DFT results

| formula | space group | system | theory | remark | result | experiment |
|---|---|---|---|---|---|---|
| Cd3SnTe4 | P4/mmm | on the lattice of Pb3SnTe4 | PBE | - | computed electronic band gap 0.00 eV | - |
| Pb2ZrNbO6 | P4mm | - | SevenNet-0 (machine-learned potential) | without LO-TO splitting | ω_max(Γ) 571 cm⁻¹ | - |
| ordered Y3Ga0.5Al0.5N4 | C2/m | - | PET-MAD-S 1.6+D3(BJ) (machine-learned potential) | - | G_Hill 88.42 GPa; E_VRH 226.2 GPa | - |
| 6H-SiC | - | started as P63mc | PBE | - | mean atomic volume 10.5 Å^3/atom | volume = 10.36 Å³/atom (6-layer polytype, diffraction) |
| Li2AgGe | R-3m | at 6 GPa | PBE | - | mean atomic volume 14.2 Å^3/atom | Li2AgGe (R-3m) at ambient pressure: volume = 15.20 Å³/atom (150 K, diffraction) |
| HfTi2N3 | P-3m1 | - | PBE | doubtful: it includes the strain energy of another functional's geometry | ΔHf -1.94 eV atom⁻¹ | - |
| H2O | P42nm | +2.4% uniaxial strain along [001] | GLLB-SC | - | conduction-band effective mass 0.50 m₀ | - |
| Mn2Cu3 | I4/mmm | -0.5% uniaxial strain along [100] | PBEsol | - | computed electronic band gap 0.00 eV | - |
| PbGeO2 | Cm | at 2 GPa | HSE06@PBE | - | computed electronic band gap 2.15 eV | - |
| V2SiC | P4/mmm | - | r²SCAN | - | single-crystal elastic constant C13 84.50 GPa; single-crystal elastic constant C33 409.0 GPa; single-crystal elastic constant C44 61.37 GPa; VRH Poisson's ratio 0.286; longitudinal sound speed in the polycrystalline material 8.068 km s⁻¹; transverse wave speed cT in a polycrystalline solid 4.417 km s⁻¹ | - |
| cubic CsPbBr3 | Pm-3m | -3% uniaxial strain along [110] | r²SCAN | - | computed electronic band gap 1.77 eV | - |
| SrHfBi2Sb2 | Aem2 | -1.5% biaxial strain in the (100) plane | PET-MAD-S 1.6 (machine-learned potential) | - | strain-induced change in total energy 4.506 meV atom⁻¹; mean in-plane stress (negative in compression) -1.660 GPa | - |
| SrSc2NbO6 | R32 | - | PBE | - | DOS near EF (about ±0.2 eV) 0.477 states/eV per atom | - |
| ordered Hf0.25Zr0.75O2 | P-4m2 | -1.5% biaxial strain in the (001) plane | PBE | doubtful | hole eff. mass (directional harmonic avg.) 1.253 m₀ | - |
| Sr3Ti2SnO9 | P4/mmm | +1.2% uniaxial strain along [100] | PBE | - | conduction-band effective mass 0.65 m₀ | - |
| TaW3Ag | Cm | at 5 GPa | r²SCAN | - | mean atomic volume 16.2 Å^3/atom | - |
| β-tin-type InSb | - | -0.8% biaxial strain in the (001) plane | r²SCAN | - | mean atomic volume 27.2 Å^3/atom | unstrained InSb (F-43m): volume = 34.12 Å³/atom (diffraction) |
| Pb3Ti2SiO9 | P4/mmm | at 7.5 GPa | PBEsol | - | a 3.835 Å; length of lattice vector c 11.29 Å; mass per unit volume 8.893 g cm⁻³; avg. NN distance rNN 2.026 Å; shortest bond length from Si to its first coordination sphere 1.718 Å; longest Si–neighbour distance in the first coordination sphere 1.917 Å | - |
| Ni2NF | P-4m2 | - | PET-MAD-S 1.6 (machine-learned potential) | - | softest optical mode frequency at q = 0 (negative if unstable) 184.8 cm⁻¹ | - |
| Mg2Zn2Si4P3N5 | P1 | - | HSE06 | - | computed direct gap Eg,dir 2.817 eV | - |
| Al3Nb3N8 | P-6 | - | LDA | doubtful | average distance from the Nb site to its 4 nearest neighbors 1.912 Å | - |
| ordered Mg0.75Zn0.25F2 | Immm | - | PBEsol | - | relative energy E_rel (reference: Cmmm ordering) 0.329 meV atom⁻¹ | - |
| RuWO5 | Amm2 | - | AM05 | - | DOS near EF (about ±0.2 eV) 0.246 states/eV per atom | - |
| MnFeCu3Ni3 | P-4m2 | - | PET-OMat-S (machine-learned potential) | - | softest optical mode frequency at q = 0 (negative if unstable) 132.6 cm⁻¹ | - |
| InP | R-3m | at 12 GPa | revPBE+D3(BJ) | - | hole eff. mass (directional harmonic avg.) 0.231 m₀ | InP (sphalerite, F-43m) at ambient pressure: hole mass = 0.4 m_e |
| CuSrH3 | Pm-3m | - | PET-OMat-S (machine-learned potential) | - | G_Hill 40.83 GPa; E_VRH 101.5 GPa; single-crystal elastic constant C11 107.8 GPa; single-crystal elastic constant C12 44.83 GPa; single-crystal elastic constant C44 48.56 GPa; VRH Poisson's ratio 0.243 | - |
| LuLaTe6 | - | sheet, +2.4% biaxial strain in its plane | LDA | doubtful | DOS near EF (about ±0.2 eV) 0.313 states/eV per atom | - |
| ordered Sn0.5GeSi1.5N4 | Pm | - | PBE | - | transverse wave speed cT in a polycrystalline solid 4.219 km s⁻¹; Debye temperature ΘD from the average sound velocity 608.1 K | - |
| Zr6CN3 | R3 | +1.5% uniaxial strain along [0001] | PBE | - | computed electronic band gap 0.00 eV | - |
| NiCoPtAl3 | P4mm | - | PET-OMat-S (machine-learned potential) | - | mean atomic volume 12.8 Å^3/atom | - |
| YAl3O6 | C2/m | -1.5% biaxial strain in the (001) plane | MACE-MPA-0 (machine-learned potential) | - | strain-induced change in total energy 5.529 meV atom⁻¹; mean in-plane stress (negative in compression) -5.137 GPa | - |
| Mg3FeTe4 | P-4m2 | +2.4% biaxial strain in the (110) plane | LDA | doubtful | DOS near EF (about ±0.4 eV) 0.415 states/eV per atom | - |